Formula & Space group & Case & Theory & Bulk modulus [GPa] & expt. \\
\hline
BaMnPBi & I4/mmm & - & PET-OMat-S (machine-learned potential) & 25 & - \\
orthorhombic ordered AlAs$_{0.75}$Sb$_{0.25}$ & Amm2 & on the lattice of Ga4As3Sb & GGA-PBEsol & 70 & - \\
trigonal Hg$_{3}$S$_{2}$Te & P3m1 & - & Stillinger-Weber (force field) & 56 & - \\
rhombohedral Li$_{2}$VNbO$_{6}$ (lithium vanadium niobium oxide) & R$\bar{3}$ & on the lattice of Li2TaNbO6 & CHGNet 0.3.0 (machine-learned potential) & 55 & - \\
t-Se & - & - & PBE+D3(BJ) & 29 & bulk modulus 8.3 GPa (298 K) \\
trigonal Hg$_{2}$Zn$_{4}$Se$_{3}$Te$_{3}$ & P3m1 & - & SevenNet-l3i5 (machine-learned potential) & 42 & - \\
InGaAlSb3 & P3m1 & - & AM05 & 47 & - \\
YbNiSb half-Heusler & - & - & GGA-PBEsol & 81 & - \\
rhombohedral Pb$_{2}$SnMg$_{2}$S$_{5}$ (lead tin magnesium sulfide) & R3m & - & PET-MAD-S 1.6 (machine-learned potential) & 62 & - \\
trigonal Pb$_{3}$C$_{2}$Ge & P3m1 & - & PET-MAD-S 1.6 (machine-learned potential) & 59 & - \\
monoclinic TaNbC (tantalum niobium carbide) & P2/m & - & PET-OMat-S (machine-learned potential) & 222 & - \\
hexagonal HfB$_{2}$ (hafnium boride) & P6/mmm & on the lattice of TiB2 & SevenNet-l3i5 (machine-learned potential) & 422 & HfB2 (P6/mmm): bulk modulus 282 GPa (powder, radial X-ray diffraction under pressure) \\